Computed values

monoclinic Sr₂PbSnO₆ in C2/m
functional: GGA-PBE
shortest distance from Sn to its first shell of neighbours: 2.091 Å
longest distance from Sn to its first shell of neighbours: 2.104 Å

open-framework Si (Si24)
functional: HSE
calculated band gap: 1.1 eV
expt.: band gap = 1.3 eV (orthorhombic o-Si24 (CAS zeolite type), quasidirect, approximate)

TlInI2 in P4/mmm
functional: GGA-PBEsol
volume: 35 Å³/atom

rhombohedral PbGe₉ in R3m
functional: SCAN
density of states within about 0.2 eV of the Fermi level: 0.080 states/eV per atom

hexagonal Zr₅CuPb₃ in P6₃/mcm, under an applied pressure of 0.5 GPa
functional: MACE-MPA-0 (machine-learned potential)
lowest optical phonon at the zone centre (negative if imaginary): 26.11 cm⁻¹

CaZn5O6 in P3m1
functional: r²SCAN
hole mass (harmonic mean over directions): 0.966 m_e

rhombohedral TiAl in R-3m
functional: PET-MAD-S 1.6 (machine-learned potential)
formation energy: -0.2 eV/atom
expt.: TiAl (L10 (γ), P4/mmm): formation enthalpy = -75.3 kJ/mol (298 K)

trigonal InGaPAs in P3m1, +2% biaxial strain parallel to (0001)
functional: GGA-PBE
volume: 26 Å³/atom

hexagonal LaCrGe₃ in P6₃/mmc, -1% biaxial strain parallel to (0001)
functional: GGA-PBEsol
volume: 18 Å³/atom
expt.: unstrained LaCrGe3 (P63/mmc): volume = 19.20 Å³/atom (295 K, diffraction)

trigonal CoNiAs₂ in P-3m1, under uniaxial strain of -2.4% in the [11-20] direction, other dimensions fixed
functional: GGA-PBE
remark: without LO-TO splitting
highest zone-center phonon: 291 cm-1

tetragonal SrHfO3 in I4/mcm, +2.25% uniaxial strain along [100], other dimensions held
functional: GGA-PBE
calculated band gap: 3.9 eV
expt.: unstrained SrHfO3 (cubic perovskite, Pm-3m): band gap = 6.1 eV

ScInNb₂S₄Se₄, 2D sheet, isotropic in-plane strain of +1%
functional: GGA-PBE
density of states within about 0.2 eV of the Fermi level: 0.165 states/eV per atom
energy relative to the unstrained cell: 0.917 meV/atom
mean in-plane stress, positive in tension: 0.495 N/m